Simulation summary

formula & space group & case & experiment & theory & mean atomic volume [Å3/atom] \\
\hline
magnesium manganese fluoride (MgMnF$_{4}$) & I4$_{1}$md & - & - & r²SCAN+U & 12.0 \\
YGa$_{2}$ intermetallic & Fd$\bar{3}$m & - & YGa2 (P6/mmm): volume = 21.05 Å³/atom (diffraction) & r2SCAN & 19.4 \\
Na$_{2}$V$_{2}$As$_{2}$O & I4/mmm & - & - & r2SCAN & 17.2 \\
beryllium silicon nitride & Cc & - & BeSiN2 (Pna21): volume = 8.36 Å³/atom (diffraction) & r2SCAN & 9.3 \\
lead fluoride & P$\bar{6}$2c & - & PbF2 (Fm-3m): volume = 17.38 Å³/atom (diffraction) & r²SCAN+rVV10 & 15.6 \\
sodium bismuth antimonide (Na$_{6}$BiSb) & P$\bar{6}$m2 & - & - & PBE & 30.7 \\
rutile FeF2 & P42/mnm & - & volume = 12.17 Å³/atom (diffraction) & HSE06 & 12.3 \\
HfCo$_{3}$ intermetallic & Fm$\bar{3}$m & - & - & r2SCAN & 13.4 \\
rubidium dibromoiodide & Pnma & - & - & r²SCAN+rVV10 & 36.1 \\
cesium platinum bromide (Cs$_{2}$PtBr$_{5}$) & P4/mmm & spin-paired calculation & - & r²SCAN+rVV10 & 36.6 \\
tantalum niobium boride (Ta$_{4}$NbB$_{4}$) & Immm & - & - & PBE & 12.2 \\
Co3ZnH & P4/mmm & - & - & PBEsol & 9.1 \\
cesium chromium titanium nitride (Cs$_{2}$CrTiN$_{4}$) & F$\bar{4}$3m & - & - & r²SCAN+rVV10 & 18.2 \\
RbLiGd2S4 & Cmcm & - & - & r²SCAN+rVV10 & 24.2 \\
lithium copper hafnium selenide (Li$_{2}$Cu$_{2}$HfSe$_{4}$) & P222 & - & - & PBE & 22.7 \\
cesium lithium indium fluoride (Cs$_{2}$LiInF$_{6}$) & Fm$\bar{3}$m & - & - & PBE0 & 16.8 \\